Task: estimate the SevenNet-l3i5 (machine-learned potential) result for ordered HfPt6Al0.5Ga0.5 (I4/mmm, no. 139).
Answer: volume 15.9 Å³/atom

Q: What does HSE06 give for CuSn2 (Fm-3m, no. 225)?
A: The volume is 22.3 Å³/atom.

Task: estimate the PET-MAD-S 1.6 (machine-learned potential) result for Li2RaGeTe3Se (Cm).
Answer: volume 32.4 Å³/atom

Q: What does r²SCAN+SOC give for V3PdCu (I4mm, no. 107)?
A: The volume is 13.2 Å³/atom.

Task: estimate the MACE-MPA-0 (machine-learned potential) result for Ba3SrTa2O9 (P-3m1, no. 164).
Answer: volume 16.1 Å³/atom
Measurements on Ba3SrTa2O9 (P63/mmc) find a volume of 16.34 Å³/atom (diffraction).

Task: estimate the WC result for ordered Mo1.5W1.5Si (R32, no. 155).
Answer: volume 14.7 Å³/atom

Task: estimate the HSE06 result for Zr2Pt2SnSi (R3m).
Answer: volume 20.1 Å³/atom

Task: estimate the PBEsol result for half-Heusler LiGaSi.
Answer: volume 16.8 Å³/atom
Measurements on it find a volume of 18.83 Å³/atom (diffraction).